Simulation summary

formula, space group, case, measured, method, remark, result
TaP, P63/mmc, -, "TaP (NbAs type, I41md): density 10.9 g/cm³", PBEsol, -, unit-cell parameter a 3.259 Å; unit cell dimension c 6.697 Å; calculated density 11.42 g/cm3; mean nearest-neighbour distance 2.519 Å; average distance from P to its 6 nearest neighbors 2.519 Å
MoSi4W(100) surface, #129, 6.4-Å-thick slab, -, PBE, -, mean nearest-neighbour distance 2.548 Å; extent of the slab's atomic coordinates along the surface normal 4.779 Å; shortest nearest-neighbor distance 2.527 Å
AlBiCo2(001) surface, #4, 15.0-Å-thick slab, -, PBEsol, -, vacuum work function 3.94 eV
Mn2O7V2, #12, -, -, PET-OMat-S (machine-learned potential), -, G_VRH 29.45 GPa; VRH Young's modulus 80.20 GPa; Hill-averaged Poisson ratio 0.362; polycrystalline P-wave velocity 6.089 km/s; S-wave velocity of the polycrystalline material 2.834 km/s; θD^el 400.7 K
molybdenite (MoS2), #194, "S_Mo (q = 0) center, 24-atom supercell at +1% (0001) epitaxial strain", -, PBE0, doubtful, computed width of the largest electronic gap close to EF 1.150 eV
hcp Cu(0001) surface, -, 4.1-Å-thick slab, Cu (Fm-3m): mean surface energy 1.65 J/m², LDA, doubtful: it includes the strain energy of another functional's geometry, surface formation energy 2.02 J m⁻²
AsCa4OSb(100) surface, #107, 6.8-Å-thick slab, -, PBEsol, -, mean nearest-neighbour distance 2.542 Å; extent of the slab's atomic coordinates along the surface normal 5.031 Å; shortest nearest-neighbor distance 2.268 Å
AsCoRh, #62, -, volume 12.99 Å³/atom (diffraction), SevenNet-0 (machine-learned potential), -, volume 13.2 Å^3/atom
C3Hf2Ti(010) surface, #65, 6.8-Å-thick slab, -, PBE, -, vacuum work function 4.24 eV
MoS4W, #59, "free-standing 2D crystal, 1-layer slab", "MoS4W (alloy, P63/mmc): optical gap 1.87 eV (1 layer, reflectance contrast at room temperature)", LDA, -, computed E_gap 1.83 eV
AlBNP, #156, "B_P (q = 0) center, (0001) biaxial strain ε = -1% (indexed on the ordered crystal's axes), 36 atoms per cell, elemental reference states", -, PBEsol, doubtful: it includes the strain energy of another functional's geometry, E_f 2.82 eV
AlAs6In5, #1, "In_As (q = 0) center (site 5 of 6), 24-atom simulation cell, with respect to the elemental phases", -, RPBE, doubtful: it includes the strain energy of another functional's geometry, E_f 2.44 eV